DFT results

DFT (r2SCAN) gives CF2In2 (No. 164) a mean atomic volume of 13.1 Å^3/atom.
rigid-ion Morse (force field) predicts that GdScO3 (Pnma) (-2% uniaxial strain along [001]) has a mean atomic volume of 12.6 Å^3/atom. Experiment gives unstrained GdScO3 (Pnma) a volume of 12.47 Å³/atom (diffraction).